SnSrTe₂ (Cm) by DFT-r2SCAN -> mh* (harmonic average over directions) 0.192 m_e
InZnCuSe₃ (Cm) by PET-OMat-S+D3(BJ) (machine-learned potential) -> lowest zone-centre optic mode frequency (negative when imaginary) 46.63 cm⁻¹
SnCd₂SiAs₄ (I4̄2m) by MACE-MPA-0 (machine-learned potential) (remark: without LO-TO splitting) -> ω_max(Γ) 329 cm⁻¹
Ca₅SrSe₆ (C2/m) by optB86b-vdW -> mean atomic volume 26.5 A^3/atom
MoCr₂Nb₂Ta (Cmmm), +1.2% (010) biaxial strain by DFT-PBEsol (remark: without LO-TO splitting) -> ω_max(Γ) 253 cm⁻¹
TlSrLiCl₆ (P312) by DFT-HSE06 -> calculated direct band gap 3.148 eV
LaBaS₂F (P4/nmm) by DFT-HSE06 -> lowest zone-centre optic mode frequency (negative when imaginary) 15.51 cm⁻¹
GaNiLa₂C (P4/mmm) by HISS (remark: without LO-TO splitting) -> ω_max(Γ) 800 cm⁻¹
Zn₂LiNi₂Ca (P3̄m1) by DFT-PBEsol -> formation energy -0.12 eV per atom
SnMn (P2₁3) by PET-OMat-S (machine-learned potential) (remark: without LO-TO splitting) -> ω_max(Γ) 214 cm⁻¹
BeZn2Te3 (Imm2) by DFT-HSE06 (remark: without LO-TO splitting) -> ω_max(Γ) 450 cm⁻¹
magnesium metavanadate (MgV₂O₆) (C2/m), uniaxially strained by -3.6% along [100] by PBE0-1/3 (remark: doubtful: a label or description may not fit the structure that was computed) -> calculated energy band gap 5.88 eV
α-quartz silica, +2.25% shear, axes [11̄00] and [0001] by DFT-r2SCAN -> E(ε) − E(0) 1.207 meV atom⁻¹, shear stress component 1.374 GPa
PbAg₂SeTe₂ (Cmc2₁) by HISS (remark: doubtful) -> calculated energy band gap 0.29 eV
NbMo2 (Fd-3m) by DFT (LDA) -> D(E) averaged from about 0.4 eV below to about 0.4 eV above EF 1.073 states/eV per atom
FeCo2PdN (P4/mmm) by DFT-PBEsol -> elastic stiffness coefficient c13 140.8 GPa, elastic stiffness coefficient c33 400.1 GPa, elastic stiffness coefficient c44 90.09 GPa, maximum site-projected spin moment 2.508 μ_B, polycrystalline Poisson's ratio ν (Hill average) 0.299, polycrystalline P-wave velocity 6.454 km/s
alpha-Zn2V2O7 (C2/c), -1% uniaxial strain along [001] by SevenNet-0+D3(BJ) (machine-learned potential) -> mean atomic volume 13.4 A^3/atom [lab value: unstrained Zn2V2O7 (C2/m): volume = 12.71 Å³/atom (diffraction)]
RhIr₇ (Fm3̄m) by WC -> D(E) averaged from about 0.2 eV below to about 0.2 eV above EF 0.977 states/eV per atom
Cd₃Zn₂Te₅ (I4̄m2) by DFT-r2SCAN -> mass density 5.655 g/cm3, mean nearest-neighbour distance 2.735 Å, unit-cell edge length a 4.500 Å, unit cell dimension c 32.08 Å, mean Zn-site bond distance (CN = 4) 2.677 Å
Fr3TeS (P-6) by DFT-r2SCAN -> mass density 5.558 g/cm3, mean nearest-neighbour distance 3.377 Å, unit-cell edge length a 9.680 Å, unit cell dimension c 6.102 Å, mean nearest-neighbor distance dNN(S) 2.126 Å
Ag2Zr2Zn (I4/mmm) by DFT-PBEsol (remark: without LO-TO splitting) -> ω_max(Γ) 199 cm⁻¹
LaLiSe₂ (P3̄m1) by DFT (LDA) -> electron effective mass 0.69 m_e
MoKCs₂Br₆ (Fm3̄m) by DFT-r2SCAN -> mean atomic volume 37.1 A^3/atom
GaAl₃O₆ (Pc), uniaxially strained by -1% along [010] by DFT-PBEsol (remark: without LO-TO splitting) -> ω_max(Γ) 781 cm⁻¹
W₂V (C2/m) by PET-OMat-S (machine-learned potential) -> lowest zone-centre optic mode frequency (negative when imaginary) 145.6 cm⁻¹
vanadium disulfide (VS₂) (Pa3̄) by PBEsol+DMFT -> largest paramagnetic-state d-shell local moment at long times 2.942 μ_B, maximum instantaneous local moment of a d shell 3.114 μ_B
Rh3Zn5 (Cmmm) by DFT-PBEsol -> Debye temperature from elastic constants 326.6 K
In₄PtAgCa₂ (Amm2) by optB88-vdW -> D(E) averaged from about 0.4 eV below to about 0.4 eV above EF 0.393 states/eV per atom
Al₂ZnSiN₄ (I4̄2m), keeping the ZnAl₂GeN₄ lattice by BEEF-vdW -> lowest zone-centre optic mode frequency (negative when imaginary) 202.6 cm⁻¹
litharge (lead(II) oxide), uniaxially strained by +1.6% along [100] by DFT (LDA) -> calculated energy band gap 0.96 eV [lab value: unstrained PbO (tetragonal alpha-PbO (litharge), P4/nmm): band gap = 1.8 eV (single crystal, reflectivity)]
Al₂MgSe₄ (I4̄2m) by DFT-PBEsol -> calculated energy band gap 1.99 eV
tristrontium silicate (Sr₃SiO₅) (P4̄3m) by rigid-ion Morse (force field) -> bulk elastic modulus 72 GPa